With r2SCAN, we obtain for cubic zirconium aluminum germanide (Zr6AlGe) [Fm-3m, cubic] a volume per atom of 20.6 Å^3/atom.
Calculations on YFeSc2O6 [Pc] with r2SCAN+U yield a calculated density of 4.75 g/cc and an energy relative to competing phases of 39 meV per atom.
Calculations on tetragonal sodium tin oxide (Na4SnO4) [P-421c, tetragonal] with r2SCAN yield a net magnetic moment μ of 0.00 μB per atom.
With r2SCAN, we obtain for monoclinic sodium nickel aluminum oxide (Na10Ni7Al12O36) [C2, monoclinic] (remark: the magnetic order is undecided) a net magnetic moment μ of 0.03 μB per atom.
With r2SCAN, we obtain for hexagonal intermetallic GdCo [P63/mmc, hexagonal] a volume per atom of 21.4 Å^3/atom.
In experiments on NiO (Fm-3m), the ordered moment is 1.77 μB (for Ni). With r2SCAN+U+rVV10, we obtain for hexagonal nickel oxide (NiO) [P63/mmc, hexagonal] a largest atomic magnetic moment of 1.64 μB, a saturation magnetic polarisation Js of 0.00 T and a lowest energy among non-FM spin configurations, referenced to FM of -88.9 meV per magnetic atom.
Calculations on YPtTiTe5 [P21/m] with r2SCAN+rVV10 yield a ΔEf of -0.89 eV per atom.
With r2SCAN+rVV10, we obtain for monoclinic strontium tin tungsten oxide (Sr2SnWO6) [P21, monoclinic] a calculated density of 6.27 g/cc, an energy relative to competing phases of 77 meV per atom and an atomization energy per atom of 5.94 eV per atom.
Calculations on hexagonal intermetallic Hf3Fe2CuSn3 [P-62m, hexagonal] with PBEsol yield a net magnetic moment μ of 0.00 μB per atom.
With r2SCAN, we obtain for the (111) surface of double perovskite Cs2BiCuCl6 [Fm-3m] a surface energy σ of 0.13 J/m2.
Calculations on orthorhombic osmium niobium oxide (OsNbO4) [Pca21, orthorhombic] with r2SCAN yield a net magnetic moment μ of 0.00 μB per atom.
With r2SCAN, we obtain for monoclinic lanthanum yttrium chromium oxide (LaYCrO6) [Pc, monoclinic] a calculated density of 4.97 g/cc, an energy relative to competing phases of 19 meV per atom and an atomization energy per atom of 6.18 eV per atom.
As measured, GaPO4 (P3121) has a band gap of 7.1 eV. With r2SCAN, we obtain for monoclinic GaPO4 [P21, monoclinic] a calculated bandgap energy of 4.06 eV.
Calculations on wurtzite BeO [P63mc, hexagonal] with r2SCAN+rVV10 yield a net magnetic moment μ of 0.00 μB per atom.
With r2SCAN, we obtain for monoclinic ordered K1.5Na0.5NpO3 [C2/m, monoclinic] a ΔEf of -2.65 eV per atom.
When BN (F-43m) is measured, the electronic permittivity is 4.5. Calculations on wurtzite BN with r2SCAN yield an ε_elec from r2SCAN of 4.44.
With r2SCAN+rVV10, we obtain for monoclinic gold tin oxide (Au2Sn2O3) [P21/c, monoclinic] a net magnetic moment μ of 0.00 μB per atom.
With r2SCAN+rVV10, we obtain for trigonal bismuth scandium aluminum telluride (BiSc2AlTe5) [P3m1, trigonal] a volume per atom of 31.3 Å^3/atom.
Calculations on Bi2Ge2S5 [P-1] with r2SCAN+rVV10 yield a net magnetic moment μ of 0.00 μB per atom.
With r2SCAN, we obtain for hexagonal manganese nickel germanide (Mn2NiGe2) [P-6m2, hexagonal] a K0 of 111 GPa.
In experiments on Ta3Ge (A15 (Cr3Si type), Pm-3n), the band gap is 0 eV (a metal, no gap). With r2SCAN, we obtain for A15 Ta3Ge (no spin) a calculated bandgap energy of 0.00 eV.
Calculations on tetragonal protactinium manganese germanide (PaMn2Ge2) [I4/mmm, tetragonal] with r2SCAN yield a G-modulus of 64 GPa and a Young's modulus of elasticity of 160 GPa.
With r2SCAN, we obtain for monoclinic NbCu2O4F [C2, monoclinic] a volume per atom of 12.6 Å^3/atom.
With r2SCAN, we obtain for orthorhombic Co6Mn3Ge2P [Immm, orthorhombic] a largest atomic magnetic moment of 3.25 μB, a saturation magnetic polarisation Js of 1.38 T, a magnitude of the spin polarization at the Fermi level of 100 % and a lowest energy among non-FM spin configurations, referenced to FM of 131 meV per magnetic atom.
Calculations on monoclinic Mn6Ta3Ti3Ge5Si [Pm, monoclinic] with r2SCAN yield a G-modulus of 89 GPa and a Young's modulus of elasticity of 222 GPa.
Calculations on MoB2O6 [C2] with r2SCAN yield a calculated density of 3.19 g/cc, an energy relative to competing phases of 57 meV per atom and an atomization energy per atom of 6.17 eV per atom.
Calculations on Mn6Pd7Al5 [P-62m] with r2SCAN yield a net magnetic moment μ of 0.00 μB per atom.
With derived from VASP (r2SCAN) and from the RPA on formation and cohesion (on r2SCAN's orbitals), we obtain for ScNi4P2 [P42/mnm] an absolute difference between the RPA and DFT formation energies of 0.09 eV per atom.
Calculations on triclinic gallium niobium tungsten sulfide (GaNbWS5) [P1, triclinic] (no spin) with r2SCAN+rVV10 yield a volume per atom of 19.4 Å^3/atom.
Calculations on orthorhombic calcium oxide (Ca4O3) [Pmmm, orthorhombic] with r2SCAN yield a volume per atom of 17.3 Å^3/atom.
With r2SCAN+rVV10, we obtain for Sn3GeTe4 [Cm] a calculated minimum direct band gap of 0.20 eV.
Calculations on monoclinic lanthanum scandium hafnium oxide (LaScHfO5) [C2/m, monoclinic] with r2SCAN yield a volume per atom of 13.8 Å^3/atom.